Calculated properties

r2SCAN run on Ce3Rh4 in R-3, no. 148, (3-2-12)-oriented surface finished: surface energy = 1.1 J m⁻²
PBEsol ΔSCF, scaled to measurement run on α-gadolinium metaborate finished: estimated position of the lowest-energy 4f–5d absorption of trivalent cerium = 4.62 eV
r2SCAN run on In5Sn in Cmmm, no. 65, (010)-oriented surface finished: E_vac − E_F = 4.0 eV
r2SCAN run on Mn2CoB2 in Cmmm, no. 65 finished: highest magnetic moment on any atom = 2.72 μB, volume magnetization μ_0M = 1.76 T, unsigned degree of spin polarisation at E_F = 53 %, energy gain of the FM state over the most stable alternative spin configuration = 52 meV per magnetic atom
r2SCAN run on AuZnAl in Fddd, no. 70 finished: formation energy per atom = -0.3 eV per atom
r2SCAN run on ScCoC2 in P4/nmm, no. 129, face: (0 0 1) finished: surface energy γ of the (001) face with its energetically favored termination = 1.68 J m⁻², (001) work function for the energetically most favorable termination = 3.47 eV
RPBE run on Ti2Rh3Cu in P-3m1, no. 164, (11-20)-oriented surface finished: energy of adsorption of CO (GGA-RPBE) = -1.659 eV
the study of a defect (r2SCAN+rVV10, against HSE06's band edges, with one trapped carrier's self-interaction removed) run on MgZn4Te5 in P3m1, no. 156, Au_Mg defect finished: energy of formation of the defect with the Fermi energy at the gap centre, in the growth limit that favours it = 0.30 eV
r2SCAN run on Zr6N in P-31m, no. 162, Al_i defect finished: insertion voltage for a single Al atom = -0.48 V, effective volume of one added aluminum atom = 18.6 Å^3, total magnetic moment of the cell with one extra Al atom relative to the pristine cell = 0.00 μB
DD-RSH-CAM with spin-orbit coupling run on K2SiAs2 in Ibam, no. 72 finished: calculated DD-RSH-CAM minimum direct gap minus fundamental gap = 0.38 eV
r2SCAN+rVV10 run on Y3AlS6 in Cmc2_1, no. 36, (110)-oriented surface finished: electron affinity at the semilocal level = 3.44 eV, E_vac − E_VBM (semilocal DFT) = 6.02 eV
r2SCAN run on Zr5BBi3 in P6_3/mcm, no. 193, (11-20)-oriented surface finished: E_vac − E_F = 4.1 eV
r2SCAN run on La4Co2Sn5 in C2/m finished: magnetic moment = 0.0 μB per atom
r2SCAN run on Sc8OsAg2 in C2/m finished: formation energy per atom = -0.3 eV per atom
r2SCAN run on La5Pb3 in P63/mcm finished: calculated density = 7.68 g/cm³, ΔE vs. competing phases = 0 meV/atom, cohesive energy per atom = 4.26 eV per atom, total DOS at the Fermi energy = 0.51 per eV per atom
r2SCAN run on Hf4Zr6Ga3Sb3 in P-62m finished: formation energy per atom = -0.7 eV per atom
r2SCAN run on PrHgTl in P-62m, no. 189, (11-21)-oriented surface (remark: on the HgTl side of (11−21), C next to Pr, H to Pr and Tl) finished: energy barrier for dissociating gaseous CH4 on the surface (r²SCAN) = 1.12 eV, r²SCAN barrier height ΔE‡ for dissociating adsorbed CH4 = 1.36 eV, r2SCAN saddle-point energy for CH4 dissociation = 1.12 eV, r2SCAN final-state (FS) energy of CH4 split into neighbouring adsorbates = 0.50 eV
r2SCAN run on neodymium hexaboride in Pm-3m, no. 221, (111)-oriented surface finished: E_vac − E_F = 4.0 eV; vs observed: NdB6 (Pm-3m): work function 3.3 eV
r2SCAN (on a learned potential's structures, which DFT didn't relax again where its forces were small, with any size correction from that potential's own relaxations) run on Sr4IrO6 in R-3c, no. 167 (remark: here with no correction for the supercell's size) finished: V_O hopping barrier E_mig for the easiest percolating pathway = 1.14 eV
r2SCAN run on Cu2GeSe2S in Cc, no. 9 finished: bulk modulus K = 72 GPa
HSE06 run on AlSiTe in R-3m, no. 166 finished: calculated E_gap = 1.4 eV
PBEsol run on CoSn in P6/mmm, (10-13) surface, no spin finished: surface energy = 1.6 J m⁻²
r2SCAN run on Ca2TiO4 in Pbam, no. 55 finished: volume = 12 Å³/atom
r2SCAN+D4 run on SbB15Se16 in Cm finished: shear modulus = 28 GPa, E = 67 GPa